## LiGe2VO6 (space group C2/c)
r2SCAN+U+rVV10 results
max. atomic moment: 1.50 μ_B
magnetic polarization J: 0.00 T
FM stabilisation energy against the most favourable competing order: -29 meV per magnetic atom
measured: LiGe2VO6 (P21/c): ordered moment 1.14 μB (for V, roughly, by neutron diffraction)

## Ba3H3O (space group P-31m)
r2SCAN+rVV10 results
max. atomic moment: 0.04 μ_B
magnetic polarization J: 0.07 T
Fermi-level spin polarization magnitude: 100 %
FM stabilisation energy against the most favourable competing order: 53.3 meV per magnetic atom